First-principles data

| Formula | Symmetry | Case | Functional | Calculated band gap [eV] | observed |
|---|---|---|---|---|---|
| monoclinic ordered GeS0.5Se0.5 | P21/m | +3.6% biaxial strain in the (001) plane, other dimensions held | PW91 | 1.09 | unstrained GeS0.5Se0.5 (alloy, Pnma): band gap = 1.28 eV (optical absorption) |
| monoclinic ordered K0.5Na0.5HTe | Pm | +3.6% uniaxial strain along [010] | HSE06@PBE | 2.85 | - |
| orthorhombic Ca2OsO4 | Cmce | - | optB88-vdW | 0.00 | - |
| wurtzite aluminum arsenide | - | - | HSE | 2.41 | AlAs (cubic, F-43m): band gap = 2.16 eV (indirect) |
| spinel CdIn2O4 | Fd-3m | - | HSE06@PBE | 2.28 | - |
| monoclinic YLuCl6 | C2 | +1% uniaxial strain along [100] | SCAN | 5.21 | - |
| cubic PtIn2 | Fm-3m | - | RPBE | 0.00 | - |
| SiSSe | P3m1 | on the lattice of GeSSe | HSE | 1.41 | - |
| MnCoP | P-62m | +2.4% biaxial strain in the (0001) plane, other dimensions held | GGA-PBE | 0.00 | - |
| orthorhombic BC2N | P2221 | +2% uniaxial strain along [001] | DFT-LDA | 2.23 | unstrained BC2N (phase not stated): band gap = 2.0 eV |
| NaNbO3 | R3m | +2.4% biaxial strain in the (0001) plane | r²SCAN+rVV10 | 2.78 | unstrained NaNbO3 (perovskite, Pbcm): band gap = 3.3 eV |
| rhombohedral LaInSeTe | R3m | - | HSE06@PBE | 0.94 | - |
| tetragonal HfTeF2 | P4/mmm | +2% biaxial strain in the (001) plane, other dimensions held | GGA-PBE | 0.23 | - |
| monoclinic Sc4In3N7 | C2/m | -1% uniaxial strain along [010] | HSE | 2.57 | - |
| ZB indium phosphide | - | +0.5% biaxial strain in the (001) plane | GGA-PBE | 0.38 | unstrained InP (zinc blende, F-43m): band gap = 1.34 eV (300 K) |
| orthorhombic SnHfSi2O8 | Imm2 | - | DFT-LDA | 2.92 | - |
| cubic CaVO3 | Pm-3m | at 3 GPa | r²SCAN | 0.00 | - |
| trigonal CsTlTiF6 | P3m1 | -3% uniaxial strain along [11-20] | DFT-LDA | 3.89 | - |
| hexagonal ZrSiC2 | P63mc | - | GGA-PBEsol | 0.79 | - |
| Ge2HfTiO6 | Fm-3m | - | HSE | 2.87 | - |
| AgPb2Sn2 | Ccc2 | - | r²SCAN | 0.00 | - |
| orthorhombic Ba3ZrTi2O9 | Pmm2 | - | HSEsol | 3.60 | - |
| TiMn2 Laves phase | - | +3% uniaxial strain along [1-100] | revPBE | 0.00 | - |
| tetragonal ordered AlP0.5As0.5 | P-4m2 | +1% uniaxial strain along [110] | HSE06@PBE | 2.09 | - |
| CsCl-type cesium auride | - | -1.2% uniaxial strain along [001] | HSE06@PBE | 1.22 | unstrained CsAu (CsCl type, Pm-3m): optical gap = 2.6 eV (298 K) |
| monoclinic Al2SiO5 | C2/c | - | HSE06@PBE | 7.78 | Al2SiO5 (Pnma): band gap = 9.1 eV (single crystal, XPS valence edge plus core-level electron energy loss onset) |
| rhombohedral KRbMn2O3 | R-3m | at 3 GPa | GGA-PBE | 0.00 | - |
| InHfN2F | P-6m2 | - | HSE06@PBE | 1.50 | - |
| rhombohedral ordered MgGe0.5Si0.5O3 | R3 | -0.5% biaxial strain in the (0001) plane | r²SCAN | 5.49 | - |
| δ′-niobium nitride | - | -3% biaxial strain in the (10-10) plane, other dimensions held | SCAN | 0.00 | unstrained NbN (phase not stated): band gap = 0 eV (a metal, no gap) |
| rhombohedral zinc metastannate | R32 | -1% biaxial strain in the (0001) plane | HSE06@PBE | 3.06 | unstrained ZnSnO3 (R-3): optical gap = 3.7 eV (at an unstated temperature, by optical absorption) |
| trigonal barium magnesium niobate | P-3m1 | at 5 GPa | WC | 2.87 | - |